Relaxed structures from a DFT study of Er on Bi's site in SrBi2Ta2O9 (Cmc21)

They can include metastable forms and reference structures, such as a clean host or a free molecule. Learned potentials proposed many of the starting structures, and made any amorphous part.

A periodic cell (Bi15ErO72Sr8Ta16, charge +3, atomic moments summing to 0.8 μB), relaxed in r2SCAN with forces of up to 0.36 eV/Å left:
112
Lattice="0 0 -11.1166 0 11.1055 -5.5583 12.5713 -2.7764 0" pbc="T T T"
Bi 7.952 9.312 -16.287
O 10.418 8.449 -15.582
O 1.674 8.384 -15.405
O 6.437 8.35 -15.107
O 12.57 3.932 -14.075
O 3.957 7.363 -14.126
Ta 10.479 4.181 -13.978
O 8.597 4.44 -14.032
Ta 2.089 6.966 -14.013
Sr 0.001 9.729 -13.975
Bi 5.018 4.037 -13.553
Bi 7.557 6.719 -13.46
Bi 4.981 9.488 -13.38
O 10.489 2.658 -12.775
O 2.15 5.471 -12.753
O 10.436 8.21 -12.778
O 1.7 2.712 -12.624
O 10.858 5.498 -12.604
O 1.696 8.267 -12.626
O 6.276 2.643 -12.397
O 6.24 5.445 -12.252
O 6.272 8.155 -12.311
O 8.589 0.991 -11.481
O 3.929 3.716 -11.351
O 3.955 9.333 -11.42
O 0.036 4.415 -11.281
O 8.607 6.562 -11.268
O 0.023 9.971 -11.304
Ta 10.398 1.35 -11.246
Sr 0.002 1.391 -11.19
Ta 2.048 4.178 -11.231
Sr 12.562 4.162 -11.213
Ta 10.45 6.94 -11.217
Ta 2.066 9.717 -11.233
Bi 5.051 7.01 -10.794
Er 4.907 1.895 -10.714
Bi 7.594 4.31 -10.681
O 6.189 -0.165 -10.595
O 2.115 0.089 -10.007
O 10.4 2.873 -10.005
O 2.182 5.636 -9.95
O 10.458 8.435 -9.991
O 10.83 0.072 -9.844
O 1.711 2.819 -9.843
O 10.885 5.613 -9.84
O 1.739 8.382 -9.849
O 6.246 8.398 -9.551
O 6.331 2.894 -9.516
O 6.271 5.63 -9.511
O 8.581 -1.099 -8.69
O 3.988 1.696 -8.674
O 8.614 4.571 -8.558
O 12.536 -1.614 -8.527
Ta 2.144 1.4 -8.469
Ta 10.459 4.16 -8.478
O 0.005 6.679 -8.543
Ta 10.485 -1.381 -8.436
Sr -0.001 4.142 -8.434
Ta 2.055 6.942 -8.435
Sr 12.565 6.953 -8.444
O 3.936 7.386 -8.429
Bi 7.573 6.8 -7.984
Bi 4.881 9.334 -7.989
Bi 5.144 4.043 -7.948
Bi 7.649 1.27 -7.699
O 2.118 -0.095 -7.228
O 10.418 2.67 -7.23
O 2.118 5.465 -7.175
O 10.475 8.231 -7.224
O 10.77 -0.072 -7.056
O 1.767 2.718 -7.072
O 10.825 5.473 -7.051
O 1.626 8.28 -7.072
O 6.278 -0.088 -6.769
O 6.322 5.506 -6.756
O 6.324 8.295 -6.784
O 6.383 2.745 -6.698
O 12.533 1.608 -5.787
O 3.907 9.213 -5.808
O 8.599 1.094 -5.743
Sr 0.009 1.398 -5.66
Ta 10.538 1.41 -5.65
O 4 3.788 -5.66
Ta 2.166 4.14 -5.665
O 8.579 6.79 -5.74
Ta 10.514 6.913 -5.688
O 12.545 7.192 -5.736
Ta 2.086 9.693 -5.681
Sr 0.001 6.922 -5.634
Bi 7.565 4.391 -5.167
Bi 5.013 1.57 -5.092
Bi 5.044 7.122 -5.139
Bi 7.549 -1.204 -5.002
O 2.164 0.088 -4.43
O 10.466 2.882 -4.418
O 2.09 5.628 -4.408
O 10.842 0.071 -4.28
O 1.679 2.833 -4.303
O 10.811 5.613 -4.274
O 6.357 2.894 -3.982
O 6.264 5.609 -3.93
O 6.321 0.173 -3.825
O 8.623 -1.021 -2.97
O 0.014 1.143 -3.003
O 3.944 1.824 -3.026
Ta 10.488 -1.372 -2.887
Ta 2.086 1.405 -2.894
Sr 0.015 4.178 -2.86
Bi 7.662 1.538 -2.546
O 2.136 -0.098 -1.651
O 10.904 -0.068 -1.496
O 5.821 0.136 -0.729

A periodic cell (Bi35ErO162Sr18Ta36), relaxed in r2SCAN with forces of up to 0.16 eV/Å left:
252
Lattice="12.5713 8.3291 0 12.5713 -8.3291 0 0 0 -16.6749" pbc="T T T"
Bi 7.496 -1.174 -16.274
Bi 17.599 -1.178 -16.301
Er 5.141 1.641 -16.275
Bi 20.112 1.592 -16.303
Bi 7.552 4.373 -16.278
Bi 17.592 4.353 -16.298
O 10.467 -2.697 -15.519
O 14.739 -2.719 -15.515
O 2.071 0.084 -15.538
O 23.039 0.084 -15.518
O 10.442 2.869 -15.52
O 14.675 2.859 -15.517
O 10.882 -5.495 -15.4
O 14.194 -5.495 -15.393
O 10.864 0.063 -15.393
O 14.27 0.052 -15.401
O 10.883 5.618 -15.4
O 14.255 5.611 -15.401
O 6.291 -2.677 -15.098
O 18.827 -2.661 -15.092
O 6.221 0.092 -15.065
O 18.871 0.118 -15.103
O 6.374 2.918 -15.052
O 18.836 2.889 -15.106
O 3.936 1.755 -14.316
O 12.579 -1.635 -14.095
O 8.617 -1.029 -14.127
O 16.519 -0.984 -14.102
O 21.195 1.781 -14.125
O 12.567 3.925 -14.08
O 16.515 4.547 -14.132
O 8.639 4.609 -14.116
O 12.569 -7.184 -14.048
Ta 10.471 -6.921 -14.009
Ta 14.679 -6.916 -14.034
Sr 12.57 -4.153 -13.974
Ta 10.467 -1.374 -14.014
Ta 14.674 -1.375 -14.012
Sr 12.57 1.401 -13.99
Ta 10.478 4.191 -14.006
Ta 14.667 4.185 -14.01
Sr 12.578 6.967 -13.987
Bi 7.539 -4.326 -13.52
Bi 17.653 -4.307 -13.547
Bi 5.032 -1.536 -13.522
Bi 20.121 -1.538 -13.515
Bi 7.515 1.226 -13.522
Bi 17.596 1.224 -13.515
O 2.165 -0.068 -12.75
O 10.46 -2.848 -12.736
O 14.689 -2.845 -12.729
O 23.008 -0.077 -12.744
O 10.441 2.706 -12.741
O 14.685 2.709 -12.736
O 10.863 -5.601 -12.618
O 14.337 -5.603 -12.623
O 10.869 -0.052 -12.622
O 14.263 -0.05 -12.621
O 10.892 5.508 -12.617
O 14.274 5.512 -12.623
O 6.298 -2.858 -12.327
O 18.856 -2.866 -12.341
O 6.252 -0.084 -12.307
O 18.869 -0.079 -12.321
O 6.278 2.671 -12.32
O 18.84 2.698 -12.327
O 8.621 -4.541 -11.325
O 16.54 -4.518 -11.265
O 12.573 -3.935 -11.31
O 3.95 -1.774 -11.303
O 21.2 -1.775 -11.336
O 8.617 1.005 -11.321
O 16.512 1.005 -11.326
O 12.566 1.64 -11.309
O 12.578 7.209 -11.316
Sr 12.584 -6.93 -11.219
Ta 10.47 -4.171 -11.229
Ta 14.695 -4.168 -11.225
Ta 2.107 -1.386 -11.233
Sr 12.568 -1.401 -11.21
Ta 10.463 1.379 -11.234
Ta 14.662 1.38 -11.232
Sr 12.576 4.162 -11.208
Ta 10.476 6.937 -11.233
Bi 7.531 -1.199 -10.739
Bi 17.594 -1.198 -10.739
Bi 5.026 1.581 -10.722
Bi 20.107 1.581 -10.738
Bi 7.544 4.353 -10.73
Bi 17.595 4.358 -10.744
O 10.459 -2.691 -9.958
O 14.672 -2.687 -9.956
O 2.12 0.095 -9.964
O 23.029 0.085 -9.961
O 10.452 2.861 -9.963
O 14.679 2.863 -9.961
O 10.872 -5.494 -9.84
O 14.271 -5.493 -9.838
O 10.872 0.06 -9.839
O 14.255 0.063 -9.837
O 10.881 5.614 -9.842
O 14.262 5.617 -9.842
O 6.294 -2.673 -9.542
O 18.842 -2.672 -9.549
O 6.263 0.101 -9.53
O 18.864 0.106 -9.544
O 6.303 2.876 -9.526
O 18.835 2.882 -9.544
O 16.51 -0.991 -8.56
O 21.191 1.782 -8.556
O 8.622 4.558 -8.566
O 12.568 -7.177 -8.522
Ta 10.467 -6.92 -8.454
O 12.566 -1.624 -8.517
Ta 10.466 -1.366 -8.451
O 8.618 -0.995 -8.548
O 3.946 1.782 -8.525
O 12.565 3.926 -8.525
Ta 10.472 4.184 -8.454
Ta 14.666 4.186 -8.453
O 16.512 4.562 -8.548
Ta 14.665 -6.919 -8.448
Sr 12.568 -4.147 -8.433
Ta 14.662 -1.367 -8.45
Sr 12.564 1.406 -8.428
Sr 12.569 6.961 -8.432
Bi 7.533 -4.328 -7.962
Bi 17.594 -4.33 -7.954
Bi 5.024 -1.556 -7.958
Bi 20.103 -1.549 -7.959
Bi 17.596 1.226 -7.962
Bi 7.534 1.218 -7.949
O 10.449 -2.848 -7.18
O 14.687 -2.846 -7.176
O 2.107 -0.074 -7.181
O 23.019 -0.071 -7.179
O 10.449 2.704 -7.178
O 14.676 2.706 -7.178
O 10.869 -5.597 -7.062
O 14.258 -5.597 -7.059
O 10.87 -0.047 -7.057
O 14.258 -0.047 -7.056
O 10.869 5.506 -7.063
O 14.257 5.506 -7.061
O 6.294 -2.859 -6.763
O 18.837 -2.86 -6.766
O 6.258 -0.082 -6.751
O 18.863 -0.082 -6.767
O 6.289 2.69 -6.753
O 18.835 2.696 -6.766
O 16.511 -4.555 -5.762
O 8.617 -4.542 -5.767
O 3.939 -1.771 -5.769
O 21.185 -1.78 -5.771
O 8.615 1.007 -5.762
O 16.513 1.009 -5.767
Sr 12.561 -6.945 -5.652
Ta 10.465 -4.168 -5.672
Ta 14.663 -4.169 -5.67
O 12.566 -3.909 -5.742
Ta 23.032 -1.396 -5.673
Ta 10.463 1.38 -5.669
Ta 14.663 1.379 -5.669
O 12.564 1.636 -5.734
Ta 14.662 6.934 -5.672
O 12.561 7.192 -5.738
Sr 12.565 -1.39 -5.64
Sr 12.562 4.159 -5.649
Bi 7.525 -1.202 -5.162
Bi 17.59 -1.194 -5.18
Bi 5.014 1.572 -5.18
Bi 20.108 1.582 -5.178
Bi 7.529 4.354 -5.175
Bi 17.59 4.356 -5.181
O 10.452 -2.69 -4.397
O 14.682 -2.693 -4.394
O 2.114 0.086 -4.404
O 23.005 0.083 -4.402
O 10.446 2.86 -4.4
O 14.683 2.864 -4.402
O 10.872 -5.493 -4.283
O 14.258 -5.493 -4.283
O 10.865 0.055 -4.273
O 14.265 0.059 -4.274
O 10.863 5.61 -4.282
O 14.257 5.613 -4.28
O 6.285 -2.676 -3.982
O 18.82 -2.685 -3.977
O 6.246 0.092 -3.964
O 18.866 0.103 -3.983
O 6.282 2.87 -3.97
O 18.834 2.882 -3.984
O 12.559 -7.195 -2.978
O 8.603 -1.02 -2.967
O 16.516 -0.982 -2.995
O 3.933 1.788 -2.971
O 21.188 1.794 -2.997
O 12.56 3.927 -2.96
O 8.607 4.549 -2.991
O 16.509 4.567 -2.986
Ta 10.462 -6.92 -2.895
Ta 14.655 -6.919 -2.896
Sr 12.562 -4.147 -2.872
O 12.578 -1.632 -2.941
Ta 10.452 -1.369 -2.885
Ta 14.672 -1.375 -2.882
Sr 12.563 1.399 -2.864
Ta 10.457 4.182 -2.893
Ta 14.663 4.182 -2.895
Sr 12.556 6.951 -2.875
Bi 7.528 -4.309 -2.401
Bi 17.599 -4.334 -2.397
Bi 20.09 -1.554 -2.393
Bi 5.004 -1.537 -2.39
Bi 7.486 1.243 -2.375
Bi 17.595 1.238 -2.407
O 10.455 -2.854 -1.622
O 14.753 -2.867 -1.611
O 2.115 -0.07 -1.625
O 23.012 -0.068 -1.621
O 10.442 2.701 -1.62
O 14.676 2.702 -1.622
O 10.876 -5.603 -1.504
O 14.22 -5.606 -1.511
O 14.267 -0.055 -1.493
O 10.855 -0.049 -1.493
O 10.851 5.501 -1.501
O 14.261 5.504 -1.502
O 6.297 -2.822 -1.208
O 18.812 -2.838 -1.186
O 18.868 -0.062 -1.208
O 6.299 2.731 -1.198
O 18.831 2.716 -1.208
O 6.137 0.019 -1.14
O 16.47 -4.784 -0.184
O 8.624 -4.537 -0.213
O 12.579 -3.903 -0.197
O 21.182 -1.751 -0.199
O 3.936 -1.748 -0.206
O 8.597 1.03 -0.193
O 16.516 1.023 -0.211
O 12.561 1.636 -0.182
O 12.558 7.184 -0.211
Sr 12.553 -6.956 -0.091
Ta 10.473 -4.173 -0.115
Ta 14.662 -4.2 -0.111
Sr 12.564 -1.392 -0.09
Ta 10.453 1.382 -0.11
Ta 14.663 1.382 -0.112
Sr 12.559 4.158 -0.094
Ta 10.466 6.936 -0.115
Ta 14.652 6.932 -0.118

A periodic cell (Bi35ErO162Sr18Ta36, charge +2), relaxed in r2SCAN:
252
Lattice="12.5713 8.3291 0 12.5713 -8.3291 0 0 0 -16.6749" pbc="T T T"
Bi 7.831 -1.61 -16.309
Bi 17.62 -1.203 -16.324
O 6.194 -0.102 -16.289
Bi 20.11 1.563 -16.288
Er 5.002 1.835 -16.341
Bi 17.624 4.335 -16.282
Bi 7.566 4.36 -16.273
O 2.091 0.067 -15.554
O 10.45 -2.682 -15.548
O 14.689 -2.705 -15.507
O 23.05 0.081 -15.517
O 10.427 2.864 -15.532
O 14.71 2.852 -15.513
O 10.869 -5.496 -15.396
O 14.242 -5.5 -15.402
O 14.273 0.044 -15.392
O 10.87 0.065 -15.398
O 10.881 5.609 -15.401
O 14.247 5.598 -15.399
O 6.411 -2.729 -15.104
O 18.833 -2.683 -15.077
O 18.889 0.089 -15.109
O 18.84 2.837 -15.064
O 6.353 2.899 -15.071
O 8.597 -1.047 -14.27
O 3.977 1.696 -14.334
O 12.592 -7.172 -14.067
O 12.532 -1.635 -14.077
O 16.53 -1.015 -14.082
O 21.2 1.748 -14.09
O 12.578 3.907 -14.087
O 8.634 4.578 -14.094
O 16.527 4.576 -14.108
Ta 10.484 -6.933 -14.005
Sr 12.589 -4.17 -13.971
Ta 10.493 -1.382 -14.005
Ta 14.699 -1.372 -14.007
Ta 2.135 1.396 -14.041
Sr 12.57 1.394 -13.999
Ta 10.477 4.184 -14.012
Ta 14.661 4.176 -14.012
Sr 12.577 6.962 -13.994
Bi 7.572 -4.379 -13.476
Bi 17.698 -4.292 -13.536
Bi 20.137 -1.536 -13.51
Bi 17.626 1.218 -13.526
Bi 4.973 -1.643 -13.417
Bi 7.649 1.3 -13.317
O 10.415 -2.864 -12.751
O 2.162 -0.08 -12.768
O 10.436 2.693 -12.76
O 14.681 -2.845 -12.73
O 23.054 -0.087 -12.74
O 14.683 2.699 -12.733
O 10.868 -5.609 -12.618
O 14.372 -5.61 -12.632
O 10.801 -0.062 -12.62
O 14.257 -0.05 -12.619
O 10.895 5.5 -12.613
O 14.27 5.499 -12.627
O 6.291 -0.096 -12.433
O 6.294 -2.911 -12.296
O 18.875 -2.854 -12.318
O 18.882 -0.091 -12.319
O 6.356 2.723 -12.277
O 18.845 2.665 -12.292
O 3.963 -1.779 -11.418
O 8.606 1.093 -11.368
O 8.628 -4.565 -11.299
O 12.572 -3.944 -11.329
O 21.204 -1.746 -11.318
O 16.528 1.012 -11.301
O 12.531 1.634 -11.327
O 12.616 7.196 -11.309
Sr 12.593 -6.928 -11.222
O 16.556 -4.514 -11.239
Ta 10.481 -4.181 -11.224
Ta 14.708 -4.176 -11.228
Sr 12.573 -1.413 -11.204
Ta 10.524 1.403 -11.211
Ta 14.697 1.369 -11.232
Sr 12.595 4.167 -11.203
Ta 10.476 6.929 -11.228
Ta 14.655 6.944 -11.237
Bi 7.521 -1.248 -10.679
Bi 17.61 -1.226 -10.734
Bi 20.132 1.539 -10.722
Bi 5.003 1.606 -10.666
Bi 7.561 4.344 -10.694
Bi 17.614 4.279 -10.703
O 10.478 -2.689 -9.971
O 14.659 -2.691 -9.958
O 2.16 0.087 -9.976
O 23.062 0.083 -9.963
O 14.666 2.849 -9.962
O 10.453 2.877 -9.964
O 10.884 -5.499 -9.832
O 14.272 -5.497 -9.847
O 10.84 0.068 -9.838
O 14.245 0.061 -9.846
O 10.895 5.615 -9.84
O 14.316 5.614 -9.844
O 6.3 -2.701 -9.532
O 18.844 -2.678 -9.528
O 6.253 0.089 -9.542
O 18.875 0.084 -9.535
O 18.859 2.847 -9.524
O 6.317 2.879 -9.502
O 8.607 -1.044 -8.574
O 16.513 -0.992 -8.564
O 3.96 1.784 -8.57
O 12.6 -7.187 -8.526
O 12.56 -1.617 -8.516
Ta 14.668 -1.372 -8.452
O 21.204 1.754 -8.533
O 12.578 3.93 -8.528
O 16.534 4.517 -8.523
O 8.637 4.569 -8.534
Ta 10.483 -6.926 -8.45
Ta 14.667 -6.923 -8.448
Sr 12.585 -4.149 -8.43
Ta 10.468 -1.384 -8.443
Sr 12.577 1.398 -8.407
Ta 10.486 4.19 -8.439
Ta 14.678 4.174 -8.444
Sr 12.586 6.953 -8.424
Bi 20.116 -1.545 -7.954
Bi 17.598 1.208 -7.961
Bi 7.563 -4.343 -7.94
Bi 17.606 -4.326 -7.932
Bi 5.022 -1.567 -7.912
Bi 7.522 1.211 -7.905
O 10.451 -2.863 -7.186
O 14.695 -2.85 -7.179
O 2.136 -0.081 -7.189
O 23.052 -0.081 -7.182
O 10.467 2.699 -7.186
O 14.681 2.695 -7.177
O 10.892 -5.607 -7.061
O 14.29 -5.6 -7.061
O 10.85 -0.052 -7.061
O 14.271 -0.05 -7.059
O 10.892 5.505 -7.054
O 14.274 5.502 -7.064
O 6.3 -2.896 -6.758
O 18.85 -2.857 -6.752
O 18.872 -0.084 -6.757
O 6.255 -0.096 -6.716
O 6.298 2.688 -6.735
O 18.839 2.688 -6.748
O 8.63 -4.567 -5.77
O 3.955 -1.788 -5.773
O 21.201 -1.768 -5.767
O 16.526 0.997 -5.766
O 16.528 -4.553 -5.733
Ta 10.477 -4.177 -5.668
Ta 14.677 -4.17 -5.663
O 12.576 -3.914 -5.739
O 8.612 1.022 -5.749
Ta 10.468 1.38 -5.666
Ta 14.678 1.373 -5.667
O 12.572 1.628 -5.732
Ta 10.478 6.932 -5.673
Ta 14.676 6.933 -5.667
O 12.586 7.191 -5.731
Sr 12.581 -6.943 -5.647
Sr 12.572 -1.391 -5.647
Sr 12.579 4.154 -5.648
Bi 17.595 -1.2 -5.168
Bi 20.121 1.543 -5.188
Bi 17.619 4.305 -5.241
Bi 7.558 4.356 -5.192
Bi 7.527 -1.178 -5.068
Bi 5.024 1.576 -5.12
O 10.445 -2.691 -4.404
O 14.704 -2.692 -4.398
O 2.142 0.092 -4.407
O 23.022 0.084 -4.403
O 10.45 2.865 -4.409
O 14.717 2.863 -4.402
O 10.88 -5.496 -4.278
O 14.264 -5.497 -4.282
O 10.865 0.056 -4.28
O 14.28 0.058 -4.275
O 10.877 5.608 -4.281
O 14.286 5.61 -4.281
O 6.271 -2.72 -3.982
O 18.85 -2.686 -3.968
O 18.879 0.088 -3.973
O 6.312 2.898 -3.97
O 18.841 2.854 -3.992
O 6.259 0.115 -3.859
O 12.566 -7.187 -2.962
O 12.585 -1.634 -2.976
O 16.529 -0.996 -2.981
O 3.944 1.824 -2.952
O 21.193 1.788 -2.995
O 12.583 3.912 -2.982
O 8.616 4.541 -2.978
Ta 10.473 -6.931 -2.9
Ta 14.674 -6.92 -2.889
Sr 12.569 -4.151 -2.881
Ta 10.477 -1.37 -2.887
Ta 14.675 -1.372 -2.888
O 8.623 -0.991 -2.937
Sr 12.572 1.392 -2.87
Ta 10.462 4.182 -2.895
Ta 14.64 4.168 -2.889
O 16.509 4.597 -2.906
Sr 12.566 6.954 -2.881
Bi 17.637 -4.245 -2.458
Bi 7.538 -4.356 -2.45
Bi 4.902 -1.709 -2.41
Bi 20.128 -1.529 -2.388
Bi 17.601 1.226 -2.401
Bi 7.559 1.332 -2.346
O 10.475 -2.852 -1.626
O 14.705 -2.856 -1.615
O 2.139 -0.085 -1.633
O 23.016 -0.075 -1.624
O 10.474 2.698 -1.635
O 14.691 2.691 -1.623
O 10.856 -5.603 -1.496
O 14.236 -5.608 -1.501
O 10.913 -0.058 -1.504
O 14.27 -0.056 -1.496
O 10.865 5.5 -1.505
O 14.21 5.494 -1.517
O 6.323 -2.818 -1.212
O 18.83 -2.798 -1.182
O 18.893 -0.051 -1.194
O 18.845 2.716 -1.203
O 6.326 2.807 -1.215
O 5.965 0.133 -1.06
O 3.897 -1.885 -0.261
O 8.643 0.963 -0.318
O 16.485 -4.65 -0.208
O 8.603 -4.441 -0.179
O 12.58 -3.914 -0.183
O 21.189 -1.744 -0.2
O 16.525 1.002 -0.215
O 12.578 1.636 -0.173
O 12.562 7.183 -0.207
Sr 12.565 -6.961 -0.092
Ta 10.477 -4.19 -0.119
Ta 14.64 -4.176 -0.117
Sr 12.575 -1.392 -0.09
Ta 10.472 1.37 -0.118
Ta 14.676 1.374 -0.111
Sr 12.553 4.147 -0.094
Ta 10.473 6.932 -0.116
Ta 14.64 6.908 -0.126

A periodic cell (Bi35ErO162Sr18Ta36, charge +4), relaxed in r2SCAN:
252
Lattice="12.5713 8.3291 0 12.5713 -8.3291 0 0 0 -16.6749" pbc="T T T"
O 5.351 2.981 -16.64
Bi 7.661 4.647 -16.418
Bi 7.47 -1.216 -16.261
Bi 17.555 -1.156 -16.29
Er 4.48 0.751 -16.265
Bi 20.087 1.529 -16.313
Bi 17.627 4.285 -16.275
O 2.24 0.194 -15.641
O 10.494 -2.717 -15.509
O 14.878 -2.724 -15.549
O 23.049 0.072 -15.518
O 10.48 2.851 -15.523
O 14.697 2.872 -15.529
O 10.916 -5.486 -15.417
O 14.259 -5.455 -15.371
O 14.31 0.049 -15.398
O 10.868 0.053 -15.398
O 10.909 5.606 -15.416
O 14.322 5.644 -15.379
O 18.834 -2.693 -15.155
O 6.307 -2.732 -15.072
O 6.182 0.063 -15.091
O 18.872 0.094 -15.098
O 18.822 2.848 -15.111
O 3.962 1.68 -14.267
O 8.633 4.579 -14.204
O 12.613 -7.209 -14.117
O 12.619 -1.652 -14.133
O 8.628 -1.022 -14.091
O 16.551 -0.996 -14.107
O 21.213 1.767 -14.137
O 12.584 3.938 -14.089
O 16.534 4.51 -14.059
Ta 10.479 -6.927 -14.016
Ta 14.673 -6.927 -13.995
Sr 12.559 -4.156 -13.952
Ta 10.492 -1.38 -14.017
Ta 14.695 -1.381 -14.008
Sr 12.584 1.399 -13.997
Ta 10.473 4.174 -14.02
Ta 14.679 4.16 -13.987
Sr 12.565 6.927 -13.947
Bi 7.534 -4.349 -13.523
Bi 20.077 -1.56 -13.501
Bi 17.585 1.215 -13.49
Bi 5.002 -1.636 -13.45
Bi 7.571 1.087 -13.45
Bi 17.487 -4.302 -13.318
O 14.721 -2.881 -12.769
O 2.137 -0.123 -12.787
O 10.504 -2.851 -12.727
O 23.045 -0.063 -12.735
O 10.454 2.705 -12.748
O 14.678 2.67 -12.746
O 10.898 -5.603 -12.626
O 14.335 -5.63 -12.605
O 10.911 -0.065 -12.638
O 14.298 -0.078 -12.61
O 10.854 5.502 -12.627
O 14.283 5.48 -12.602
O 6.277 2.645 -12.435
O 6.311 -2.908 -12.287
O 18.784 -2.856 -12.305
O 6.281 -0.155 -12.277
O 18.861 -0.092 -12.303
O 18.85 2.668 -12.321
O 16.543 -4.487 -11.376
O 8.634 0.967 -11.427
O 8.623 -4.542 -11.319
O 12.623 -3.927 -11.313
O 3.956 -1.786 -11.299
O 21.178 -1.767 -11.332
O 16.528 1.02 -11.301
O 12.559 1.618 -11.307
O 12.575 7.17 -11.306
Sr 12.577 -6.965 -11.193
Ta 10.453 -4.186 -11.226
Ta 14.625 -4.157 -11.204
Sr 12.569 -1.39 -11.197
Ta 10.498 1.373 -11.24
Ta 14.677 1.367 -11.218
Sr 12.566 4.156 -11.206
Ta 10.464 6.925 -11.23
Ta 14.671 6.92 -11.222
Bi 7.556 -1.286 -10.7
Bi 17.586 -1.214 -10.715
Bi 5.053 1.494 -10.695
Bi 20.118 1.535 -10.746
Bi 7.574 4.349 -10.693
Bi 17.596 4.299 -10.721
O 10.478 -2.717 -9.951
O 14.713 -2.678 -9.968
O 2.115 0.099 -9.99
O 23.034 0.069 -9.95
O 10.433 2.835 -9.962
O 14.674 2.859 -9.966
O 10.896 -5.504 -9.851
O 14.315 -5.484 -9.828
O 10.85 0.045 -9.848
O 14.269 0.056 -9.829
O 10.86 5.596 -9.85
O 14.276 5.609 -9.826
O 6.314 2.858 -9.569
O 6.297 -2.717 -9.521
O 18.846 -2.684 -9.529
O 6.29 0.069 -9.531
O 18.881 0.082 -9.533
O 18.848 2.841 -9.538
O 3.974 1.731 -8.564
O 21.2 1.78 -8.554
O 8.614 4.535 -8.585
O 12.586 -7.175 -8.518
O 12.574 -1.637 -8.524
O 8.624 -1.027 -8.531
O 16.523 -0.994 -8.522
O 12.554 3.918 -8.524
O 16.525 4.526 -8.522
Ta 10.474 -6.928 -8.449
Sr 12.568 -4.164 -8.404
Ta 10.481 -1.38 -8.442
Ta 14.675 -1.373 -8.437
Ta 2.115 1.386 -8.445
Sr 12.567 1.393 -8.425
Ta 10.48 4.169 -8.448
Ta 14.674 4.17 -8.447
Sr 12.561 6.947 -8.429
Bi 7.561 -4.349 -7.969
Bi 17.635 -4.346 -7.96
Bi 5.024 -1.575 -7.96
Bi 20.12 -1.542 -7.974
Bi 17.61 1.242 -7.996
Bi 7.576 1.204 -7.945
O 14.688 -2.864 -7.18
O 10.448 -2.85 -7.16
O 2.128 -0.101 -7.197
O 23.019 -0.069 -7.164
O 10.45 2.696 -7.166
O 14.68 2.682 -7.181
O 10.863 -5.599 -7.061
O 14.302 -5.613 -7.056
O 10.879 -0.052 -7.059
O 10.841 5.5 -7.064
O 14.263 5.486 -7.056
O 14.262 -0.064 -7.049
O 18.865 -2.865 -6.778
O 6.298 -0.119 -6.774
O 18.88 -0.068 -6.782
O 6.338 2.693 -6.768
O 18.842 2.697 -6.765
O 6.321 -2.855 -6.747
O 8.613 -4.564 -5.76
O 3.955 -1.784 -5.759
O 8.627 0.99 -5.764
O 16.523 0.977 -5.763
Sr 12.564 -6.953 -5.66
O 16.535 -4.548 -5.702
Ta 10.465 -4.174 -5.667
Ta 14.679 -4.182 -5.67
O 12.556 -3.923 -5.734
O 21.187 -1.788 -5.723
Ta 10.476 1.368 -5.661
Ta 14.662 1.358 -5.677
O 12.578 1.618 -5.726
Sr 12.566 4.151 -5.654
Ta 10.473 6.93 -5.665
Ta 14.674 6.915 -5.68
O 12.562 7.173 -5.749
Sr 12.574 -1.404 -5.638
Bi 7.526 -1.242 -5.263
Bi 17.564 -1.141 -5.272
Bi 5.027 1.567 -5.168
Bi 20.133 1.587 -5.2
Bi 17.592 4.316 -5.222
Bi 7.593 4.354 -5.242
O 10.422 -2.705 -4.362
O 14.665 -2.709 -4.389
O 2.076 0.073 -4.417
O 23.026 0.069 -4.372
O 10.481 2.844 -4.38
O 14.704 2.849 -4.409
O 10.859 -5.507 -4.279
O 14.234 -5.497 -4.292
O 10.874 0.031 -4.272
O 14.28 0.041 -4.271
O 10.894 5.596 -4.286
O 14.279 5.604 -4.278
O 6.313 -2.72 -3.996
O 18.834 -2.69 -4.032
O 6.271 0.035 -3.993
O 18.871 0.068 -3.998
O 6.292 2.919 -3.982
O 18.831 2.852 -3.987
O 3.935 1.778 -3.117
O 16.543 -1.016 -3.025
O 21.187 1.771 -2.973
O 16.536 4.538 -3.019
O 8.638 4.583 -2.995
O 12.562 -7.167 -2.94
Ta 10.467 -6.919 -2.889
Ta 14.675 -6.925 -2.923
Sr 12.554 -4.16 -2.92
O 12.575 -1.652 -2.903
Ta 10.491 -1.373 -2.87
Ta 14.707 -1.383 -2.883
O 8.622 -0.915 -2.852
Sr 12.582 1.4 -2.87
O 12.611 3.939 -2.931
Ta 14.68 4.149 -2.924
Ta 10.464 4.189 -2.895
Sr 12.586 6.957 -2.912
Bi 17.606 -4.144 -2.707
Bi 5.008 -1.612 -2.496
Bi 20.063 -1.445 -2.545
Bi 7.481 -4.325 -2.443
Bi 7.543 1.032 -2.369
Bi 17.578 1.242 -2.399
O 14.863 -2.889 -1.618
O 10.462 -2.848 -1.583
O 2.149 -0.053 -1.639
O 23.028 -0.06 -1.592
O 10.469 2.717 -1.606
O 14.714 2.691 -1.627
O 10.876 -5.566 -1.485
O 14.293 -5.594 -1.502
O 14.308 -0.068 -1.495
O 10.902 -0.032 -1.501
O 10.901 5.521 -1.503
O 14.364 5.512 -1.486
O 18.834 -2.794 -1.319
O 6.255 -2.85 -1.216
O 6.118 -0.054 -1.177
O 18.884 -0.042 -1.221
O 18.8 2.724 -1.19
O 6.12 2.832 -1.207
O 16.516 -5.416 -0.358
O 12.676 -3.849 -0.187
O 21.202 -1.794 -0.165
O 8.62 0.969 -0.241
O 16.545 1.018 -0.209
O 12.596 1.61 -0.179
O 12.601 7.208 -0.169
Sr 12.574 -6.951 -0.104
O 8.563 -4.507 -0.136
Ta 10.371 -4.188 -0.109
Ta 14.527 -4.162 -0.114
O 3.994 -1.454 -0.112
Sr 12.56 -1.325 -0.089
Ta 10.458 1.38 -0.119
Ta 14.68 1.382 -0.111
Sr 12.584 4.126 -0.102
Ta 10.528 6.935 -0.116
Ta 14.647 6.897 -0.132
